With r2SCAN, we obtain for Ge3SnI8 (P3m1) (remark: doubtful: it includes the strain energy of another functional's geometry) a heat of formation of -0.52 eV atom⁻¹.
Calculations on orthorhombic MgZnGeO4 (#24) with revPBE+D3(BJ) (remark: doubtful: it includes the strain energy of another functional's geometry) yield a heat of formation of -1.86 eV atom⁻¹.
With LDA, we obtain for trigonal VMo2CrN4 (#164) a heat of formation of -1.03 eV atom⁻¹.
Calculations on tetragonal Ba2PbTiO6 (#99) with PBE yield a heat of formation of -2.38 eV atom⁻¹.
With MACE-MPA-0 (machine-learned potential), we obtain for hexagonal ordered In0.5Al0.5BN2 (#187) (remark: doubtful: it includes the strain energy of another functional's geometry) a heat of formation of 0.61 eV atom⁻¹.
With rSCAN, we obtain for CsTe2O6 (R-3m) (remark: doubtful: it includes the strain energy of another functional's geometry) a heat of formation of -1.36 eV atom⁻¹.
With LDA, we obtain for orthorhombic Nb2S5 (#59) a heat of formation of -0.73 eV atom⁻¹.
Calculations on V2SSeTe2 (Cm) with rVV10 yield a heat of formation of -0.52 eV atom⁻¹.
Calculations on rock-salt TaN with r2SCAN (remark: doubtful: it includes the strain energy of another functional's geometry) yield a heat of formation of -0.94 eV atom⁻¹. Measurements on TaN (phase not stated) find a formation enthalpy of -58.2 kcal/mol (298 K).
With PBE, we obtain for orthorhombic CoPd2Si6 (#71) a heat of formation of -0.24 eV atom⁻¹.
With r²SCAN+rVV10, we obtain for rhombohedral Ge2BiSbS5 (#160) a heat of formation of -0.29 eV atom⁻¹.
With PBEsol, we obtain for rhombohedral PbZnSe2 (#166) a heat of formation of -0.44 eV atom⁻¹.
With PET-OMat-S (machine-learned potential), we obtain for rhombohedral TaZr3N4 (#166) a heat of formation of -1.60 eV atom⁻¹.
Calculations on monoclinic TeSe (#5) with revTPSS (remark: doubtful: it includes the strain energy of another functional's geometry) yield a heat of formation of -0.01 eV atom⁻¹.
Calculations on hexagonal CrFeB4 (#187) with PBEsol yield a heat of formation of -0.31 eV atom⁻¹.
With PBE, we obtain for tetragonal ordered Sn0.4Ge0.6Se0.8Te0.2 (#107) (remark: doubtful: it includes the strain energy of another functional's geometry) a heat of formation of -0.24 eV atom⁻¹.
Calculations on rhombohedral BaAl2HfO6 (#155) with SevenNet-0+D3(BJ) (machine-learned potential) yield a heat of formation of -3.01 eV atom⁻¹.
With PBE, we obtain for cubic RuGe (#216) (remark: doubtful: it includes the strain energy of another functional's geometry) a heat of formation of 0.55 eV atom⁻¹.
With PET-OMat-S (machine-learned potential), we obtain for hexagonal ordered NbS1.5Se0.5 (#187) (P3m1 order with 15% unlike pairs) (remark: doubtful: it includes the strain energy of another functional's geometry) a heat of formation of -0.95 eV atom⁻¹.
With rev-vdW-DF2, we obtain for orthorhombic AuBiF4 (#65) a heat of formation of -1.60 eV atom⁻¹.
Calculations on cubic ordered Ta0.25Nb0.75 (#223) with PBEsol yield a heat of formation of 0.07 eV atom⁻¹.
Calculations on tetragonal ordered SnZr0.5Ti0.5O3 (#99) with SCAN yield a heat of formation of -2.58 eV atom⁻¹.
Calculations on monoclinic MoPtSe4 (#10) with MACE-MPA-0 (machine-learned potential) (remark: doubtful: it includes the strain energy of another functional's geometry) yield a heat of formation of -0.28 eV atom⁻¹.
With PBE, we obtain for Tm2Co7In16 (Cmmm) a heat of formation of -0.04 eV atom⁻¹.
With LDA, we obtain for trigonal Fe2Co3Ni (#156) (remark: doubtful: it includes the strain energy of another functional's geometry) a heat of formation of 0.12 eV atom⁻¹.
With r2SCAN, we obtain for trigonal In3Ni2 (#164) (remark: doubtful: it includes the strain energy of another functional's geometry) a heat of formation of -0.22 eV atom⁻¹. Experiment gives it a formation enthalpy of -104 kJ/mol (at 298 K).
With MACE-MPA-0 (machine-learned potential), we obtain for hexagonal TaS (#187) a heat of formation of -0.76 eV atom⁻¹.
Calculations on tetragonal CoRuAl2 (#123) with PBEsol yield a heat of formation of -0.62 eV atom⁻¹.
With PBE, we obtain for monoclinic ordered Na0.5Li0.5Ge (#15) a heat of formation of 0.04 eV atom⁻¹.
Calculations on Ga2Al3PAs4 (I-4m2) with PET-OMat-S (machine-learned potential) yield a heat of formation of -0.44 eV atom⁻¹.
With PET-OMat-S (machine-learned potential), we obtain for cubic Hg3Sb2 (#224) a heat of formation of 0.20 eV atom⁻¹.
With r2SCAN, we obtain for 4H-SiC (P63mc) (started as P63mc) a heat of formation of -0.36 eV atom⁻¹. As measured, SiC (P63mc) has a formation enthalpy of -66.6 kJ/mol (4H).